According to HSE06, orthorhombic SrAu2GeO4 in I222 (-1% uniaxial strain parallel to [010]) has an atomic volume of 17 A^3/atom.
According to r2SCAN+rVV10, triclinic Ti8FeCo3In4 in P1 (at a pressure of 4 GPa) has an atomic volume of 16 A^3/atom.
At the r2SCAN+rVV10 level, orthorhombic Y2MnRu2 in Immm shows an atomic volume of 20 A^3/atom.
According to LDA, Sc3Cu2Ag3 in P-62m has an atomic volume of 17 A^3/atom.
According to PBEsol, Cu2HgSnS4 in I-42m (at 8 GPa) has an atomic volume of 19 A^3/atom.
At the PET-OMat-S (machine-learned potential) level, hexagonal HfCuSi in P6_3/mmc shows an atomic volume of 16 A^3/atom.
According to PBEsol, rhombohedral Pt3Te2 in R32 has an atomic volume of 21 A^3/atom.
At the PBEsol level, tetragonal TiNb4 in I4/m shows an atomic volume of 17 A^3/atom.
At the PBEsol level, triclinic PbCd3Se2S2 in P1 (Cm-ordered, unlike-pair fraction 64%) shows an atomic volume of 27 A^3/atom.
At the PET-OMAD-S+D3(BJ) (machine-learned potential) level, trigonal Zr3Hf2S7Se3 in P3m1 shows an atomic volume of 21 A^3/atom.
At the PBEsol level, orthorhombic Sc4N2Te3 in Pnma shows an atomic volume of 22 A^3/atom.
At the PET-OMat-S+D3(BJ) (machine-learned potential) level, monoclinic Sn2Cd2Se3Te in C2/m (at a pressure of 1 GPa) shows an atomic volume of 25 A^3/atom.
At the r²SCAN level, trigonal Ta2MoO6 in P-31m shows an atomic volume of 12 A^3/atom.
At the r2SCAN+rVV10 level, triclinic C20H10N4S2 in P-1 (at a pressure of 1 GPa) shows an atomic volume of 10 A^3/atom.
At the PBEsol level, tetragonal Co2Ni3 in I4/mmm shows an atomic volume of 10 A^3/atom.
According to PET-OMAD-S (machine-learned potential), monoclinic ordered Hf0.5Zr0.5Ag4 in C2/m (+2.4% uniaxial strain parallel to [100]) has an atomic volume of 18 A^3/atom.
At the PBEsol level, monoclinic Mg2HgZnS4 in Cm shows an atomic volume of 22 A^3/atom.
At the r²SCAN level, Pb4Sn3S7 in Imm2 (-4.5% uniaxial strain along [100]) shows an atomic volume of 25 A^3/atom.
According to PBEsol, rhombohedral SrRuCuZn in R3m has an atomic volume of 21 A^3/atom.
At the PET-OMAD-S (machine-learned potential) level, LaIrGe3 in I4mm shows an atomic volume of 19 A^3/atom.
At the r2SCAN+D3(BJ) level, hexagonal MoSe2 in P-6m2 shows an atomic volume of 21 A^3/atom.
At the SevenNet-l3i5 (machine-learned potential) level, cubic IrBiSe in P2_13 shows an atomic volume of 22 A^3/atom.
According to HSE06, monoclinic ordered PbS0.75Te0.25 in C2/m (+1.5% uniaxial strain parallel to [100]) has an atomic volume of 29 A^3/atom.
According to PET-MAD-S 1.6+D3(BJ) (machine-learned potential), triclinic C6H2B2Cl2O4 in P-1 (at a pressure of 2 GPa) has an atomic volume of 11 A^3/atom. Measurements on C6H2B2Cl2O4 (P-1) at ambient pressure find a volume of 13.04 Å³/atom (100 K, diffraction).
According to HSE06, SrAuIn in Pnma (+2.25% biaxial strain in the (001) plane) has an atomic volume of 27 A^3/atom.
At the PBEsol level, monoclinic TiPdAu6 in C2/m (+1% uniaxial strain parallel to [100]) shows an atomic volume of 16 A^3/atom.
According to PBEsol, tetragonal ZrTiMoN3 in I4mm has an atomic volume of 10 A^3/atom.
At the HSE06 level, rhombohedral BiOF in R-3m shows an atomic volume of 16 A^3/atom. Experimentally, BiOF (P4/nmm) has a volume of 14.66 Å³/atom (diffraction).
At the PBEsol level, orthorhombic Sc6FeAg2 in Amm2 (-0.8% (010) biaxial strain) shows an atomic volume of 20 A^3/atom.
According to HSE06, inverse perovskite Sc3InN (at a pressure of 4.5 GPa) has an atomic volume of 17 A^3/atom. In the lab, Sc3InN (Pm-3m) at ambient pressure shows a volume of 17.60 Å³/atom (diffraction).
According to HSE06, cubic Ti7Ni in Im-3m has an atomic volume of 16 A^3/atom.
At the PET-OMat-S (machine-learned potential) level, SnGePb8 in Imm2 shows an atomic volume of 41 A^3/atom.